First-principles data

We ran MACE-MPA-0 (machine-learned potential) on orthorhombic HfNb₂TiO₈ in Imm2 and found that its incompressibility is 194 GPa.
We ran HSE on tetragonal ZnAl₃(110) in P4/mmm (4.0 Å film) and found that its computed band gap is 0.00 eV.
When trigonal Y₂SSeH₂(112̄0) in P3̄m1 (9.4 Å film) is calculated with optB88-vdW (remark: doubtful: it includes the strain energy of another functional's geometry), the surface energy is 1.31 J/m2.
When a neutral La vacancy in LaYBC2 in I4mm (25-atom cell) is calculated with r2SCAN+SOC, the mean density of states in a window of roughly ±0.4 eV centred on E_F is 0.229 states/eV per atom.
Measurements on undoped Mg2SiO4 (Pnma) find an optical gap of 8.4 eV (optical absorption and reflectivity). We ran M08-SO on Mo replacing Si (MoSi) in trigonal magnesium orthosilicate (Mg₂SiO₄) in P3̄m1 (1 in 6) (remark: doubtful) and found that its computed largest energy gap near the Fermi level is 6.210 eV.
We ran GGA-PBEsol on a neutral Sc vacancy (VSc) in cubic Ba₂ScFeO₆ in Fm3̄m (40-atom cell) (remark: not the ground state; doubtful: the cell isn't fully relaxed) and found that its total magnetization of the cell is 11.71 μ_B and its maximum local spin moment is 2.139 μ_B.
We ran r²SCAN on the (100) surface of SrCu2SiS4 in I-42m (12.3 Å film) and found that its ionization potential is 4.91 eV.
As measured, undoped GeBi2Te4 (R-3m) has a band gap of 0.2 eV. When Cd replacing Bi (CdBi) in rhombohedral GeBi₂Te₄ in R3̄m (1 in 8) is calculated with LDA, the computed largest energy gap near the Fermi level is 0.635 eV and the computed gap between the highest occupied and lowest unoccupied levels is 0.000 eV.
We ran r²SCAN on Hg replacing In (HgIn) (site 6 of 7) in monoclinic In₇AlPSb₇ in Pm (14.3% Hg) and found that its mean density of states in a window of roughly ±0.4 eV centred on E_F is 0.357 states/eV per atom.
We ran r²SCAN on Si replacing Mg (SiMg) in rocksalt magnesium selenide in Fm3̄m (1 in 27) and found that its substitution energy E_sub is 3.55 eV.
We ran GGA-PBEsol on tetragonal CaPd₂SiP(100) in I4mm (6.2 Å film) and found that its mean density of states in a window of roughly ±0.2 eV centred on E_F is 0.503 states/eV per atom.
We ran OFR2 on a neutral Te antisite on the In site (TeIn) (site 2 of 2) in monoclinic BiIn₂SbTe₆ in Cm (30-atom cell, from the pure elements) (remark: doubtful: it includes the strain energy of another functional's geometry) and found that its E_f is 1.39 eV.
When a neutral Sn vacancy (VSn) (next to 2 Ge and 2 Si) in orthorhombic SnGe₂Si₄ in Imm2 (28-atom cell, from the pure elements) is calculated with HSE (remark: doubtful: it includes the strain energy of another functional's geometry), the E_f is 3.05 eV.
When monoclinic Hf₂CuGe₂(010) in C2/m (5.7 Å film) is calculated with HSE, the vacuum work function is 4.23 eV.
When CaAg2Ge2 (I4/mmm) is measured, the volume is 20.49 Å³/atom (diffraction). We ran r²SCAN on CaAg2Ge2 in Fmmm and found that its V/N is 20.4 Å³/atom.
We ran PET-MAD-S 1.6 (machine-learned potential) on Sr4GaBi in C2/c and found that its lowest zone-centre optic mode frequency (negative when imaginary) is -70.78 1/cm.
When In4PAsSb2 in P3m1 is calculated with GGA-PBEsol, the elastic modulus C44 is 18.83 GPa, the isotropic Poisson ratio (VRH) is 0.306, the Vickers hardness predicted by an empirical model is 3.337 GPa, the longitudinal sound velocity v_l (polycrystalline) is 3.793 km/s, the polycrystalline shear wave velocity is 2.006 km/s and the θ_D from elastic constants is 213.5 K.
We ran LDA on tetragonal YScGa(100) in P4/nmm (8.5 Å film) (remark: doubtful: it includes the strain energy of another functional's geometry) and found that its surface energy is 1.37 J/m2.
We ran r2SCAN+rVV10 on a (100)-oriented surface of orthorhombic nickel selenite (NiSeO₃) in Pnma (11.7 Å film) (remark: not the ground state) and found that its magnetization M is 0.40 μ_B/atom.
We ran HSE on a neutral Rh vacancy (VRh) in tetragonal Y₄Ru₃Rh in P4/mmm (32-atom cell) and found that its mean density of states in a window of roughly ±0.4 eV centred on E_F is 0.476 states/eV per atom.
When Sb replacing Te (SbTe) (next to 3 W) in orthorhombic WMoSe₂Te₂ in Pmm2 (1 in 8) is calculated with r2SCAN+D3(BJ), the unit cell dimension a is 3.417 Å, the b is 13.61 Å, the c is 5.920 Å, the doped-site bond distance d_avg, averaged over the 3 nearest neighbours is 2.747 Å and the change in average atomic volume is -0.543 %.
When triclinic PdAg₂GaF₆ in P1̄ is calculated with GGA-PBEsol, the V/N is 13.1 Å³/atom.
We ran GGA-PBEsol on rhombohedral KSmS₂(112̄0) in R3̄m (4.1 Å film) and found that its vacuum work function is 4.30 eV.
We ran r²SCAN on Ni replacing In (NiIn) (site 1 of 2) in bixbyite indium oxide in Ia3̄ (1 in 16) and found that its unit cell dimension a is 10.10 Å, its doped-site bond distance d_avg, averaged over the 6 nearest neighbours is 2.047 Å and its change in average atomic volume is -1.618 %.
We ran HSE on Br replacing O (BrO) (5-fold site) in paraelectric barium aluminate (4.17% Br) and found that its unit cell dimension a is 5.271 Å, its c is 9.080 Å, its doped-site bond distance d_avg, averaged over the 2 nearest neighbours is 2.665 Å and its change in average atomic volume is 4.674 %.
We ran MVS on orthorhombic SrH₂F₄ in Fddd and found that its computed band gap is 8.72 eV.
When Hf replacing Bi (HfBi) in cubic Ba₂ScBiO₆ in Fm3̄m (1 in 4) is calculated with HSE, the computed largest energy gap near the Fermi level is 2.936 eV, the computed gap between the highest occupied and lowest unoccupied levels is 0.000 eV and the maximum local spin moment is 0.115 μ_B.
We ran r2SCAN+rVV10 on rhombohedral Ta₃Ru₄Al(112̄0) in R3̄m (4.4 Å film) and found that its vacuum work function is 4.59 eV.
We ran optB86b-vdW on hexagonal Pd₃Cd in P6₃/mmc and found that its V/N is 15.9 Å³/atom.
We ran N12-SX on monoclinic AgGaP₂S₆ in C2 and found that its computed band gap is 2.10 eV.
When NbMoSSe3 in Pmm2 is calculated with GFN1-xTB (tight binding), the mean density of states in a window of roughly ±0.4 eV centred on E_F is 0.615 states/eV per atom.
When tetragonal AuSn₅P₄(110) in I4/mmm (11.1 Å film) is calculated with PET-OMat-S (machine-learned potential), the surface energy is 0.25 J/m2.